At the SevenNet-l3i5 (machine-learned potential) level, orthorhombic Zn6Se4TeS [C222, No. 21] (remark: without LO-TO splitting) shows a highest phonon wavenumber at q = 0 (without LO–TO splitting) of 267 cm⁻¹.
According to rVV10, rhombohedral COTe [R3m, No. 160] (at 2 GPa) (remark: without LO-TO splitting) has a highest phonon wavenumber at q = 0 (without LO–TO splitting) of 1861 cm⁻¹.
At the SevenNet-l3i5+D3(BJ) (machine-learned potential) level, monoclinic C4H16Cl4FeN2 [P21/c, No. 14] (remark: without LO-TO splitting) shows a highest phonon wavenumber at q = 0 (without LO–TO splitting) of 3197 cm⁻¹.
At the MACE-MPA-0+D3(BJ) (machine-learned potential) level, hexagonal Al2TeSe [P-6m2, No. 187] (remark: without LO-TO splitting) shows a highest phonon wavenumber at q = 0 (without LO–TO splitting) of 400 cm⁻¹.
At the PET-OMat-S (machine-learned potential) level, trigonal Ba3Y2MoO9 [P-3m1, No. 164] (remark: without LO-TO splitting) shows a highest phonon wavenumber at q = 0 (without LO–TO splitting) of 744 cm⁻¹.
According to rev-vdW-DF2, 1T-PtSe2 [P-3m1] (+2.25% biaxial strain in the (0001) plane) (remark: without LO-TO splitting) has a highest phonon wavenumber at q = 0 (without LO–TO splitting) of 206 cm⁻¹.
According to PET-MAD-S 1.6 (machine-learned potential), HfPd2Cu [P4/mmm] (remark: without LO-TO splitting) has a highest phonon wavenumber at q = 0 (without LO–TO splitting) of 210 cm⁻¹.
At the PET-OMAD-S+D3(BJ) (machine-learned potential) level, monoclinic AlGa3S4Cl4 [Cm, No. 8] (remark: without LO-TO splitting) shows a highest phonon wavenumber at q = 0 (without LO–TO splitting) of 537 cm⁻¹.
At the r²SCAN level, monoclinic BaMg2Si2O7 [C2/c, No. 15] (+2% uniaxial strain along [100], other dimensions held) (remark: without LO-TO splitting) shows a highest phonon wavenumber at q = 0 (without LO–TO splitting) of 1038 cm⁻¹.
At the HSE06 level, orthorhombic Zr3Ga3Al2 [Pmmm, No. 47] (remark: without LO-TO splitting) shows a highest phonon wavenumber at q = 0 (without LO–TO splitting) of 313 cm⁻¹.
According to PBEsol, monoclinic KHSe [Cc, No. 9] (remark: without LO-TO splitting) has a highest phonon wavenumber at q = 0 (without LO–TO splitting) of 2297 cm⁻¹.
At the r2SCAN+D3(BJ) level, monoclinic C5H11NO2 [P21/c, No. 14] (at 6 GPa) (remark: without LO-TO splitting) shows a highest phonon wavenumber at q = 0 (without LO–TO splitting) of 3553 cm⁻¹.
At the PBEsol level, SiO2 [Ia-3d] (remark: without LO-TO splitting) shows a highest phonon wavenumber at q = 0 (without LO–TO splitting) of 1191 cm⁻¹. Experiment gives SiO2 (P42/mnm) a highest zone-centre phonon of 966.2 cm⁻¹ (Raman).
At the EAM (force field) level, TiTaWCo [F-43m] (remark: without LO-TO splitting) shows a highest phonon wavenumber at q = 0 (without LO–TO splitting) of 247 cm⁻¹.
At the PET-MAD-S 1.6 (machine-learned potential) level, orthorhombic Ba3SiI2 [Immm, No. 71] (remark: without LO-TO splitting) shows a highest phonon wavenumber at q = 0 (without LO–TO splitting) of 205 cm⁻¹.
According to HSE06, Ti4CdSiC2 [P-6m2] (remark: without LO-TO splitting) has a highest phonon wavenumber at q = 0 (without LO–TO splitting) of 656 cm⁻¹.
At the MACE-MPA-0 (machine-learned potential) level, MgNi2Al [P4/mmm] (remark: without LO-TO splitting) shows a highest phonon wavenumber at q = 0 (without LO–TO splitting) of 301 cm⁻¹.
According to PBEsol, trigonal CsInCdCl6 [P312, No. 149] (remark: without LO-TO splitting) has a highest phonon wavenumber at q = 0 (without LO–TO splitting) of 262 cm⁻¹.
According to PBEsol, Mo3Rh4Ni [Cmm2] (remark: without LO-TO splitting) has a highest phonon wavenumber at q = 0 (without LO–TO splitting) of 229 cm⁻¹.
At the LDA level, FeNi4 [I4/m] (remark: without LO-TO splitting) shows a highest phonon wavenumber at q = 0 (without LO–TO splitting) of 279 cm⁻¹.
At the r²SCAN level, rhombohedral HgMg3S4 [R3m, No. 160] (remark: without LO-TO splitting) shows a highest phonon wavenumber at q = 0 (without LO–TO splitting) of 396 cm⁻¹.
According to HISS, trigonal ZrTa2SiC4 [P3m1, No. 156] (remark: without LO-TO splitting) has a highest phonon wavenumber at q = 0 (without LO–TO splitting) of 752 cm⁻¹.
At the PET-OMat-S (machine-learned potential) level, orthorhombic Ru3CuPtNi7 [Pmmm, No. 47] (remark: without LO-TO splitting) shows a highest phonon wavenumber at q = 0 (without LO–TO splitting) of 244 cm⁻¹.
According to PBEsol, tetragonal Mn2CrSi [I4/mmm, No. 139] (remark: doubtful; without LO-TO splitting) has a highest phonon wavenumber at q = 0 (without LO–TO splitting) of 391 cm⁻¹.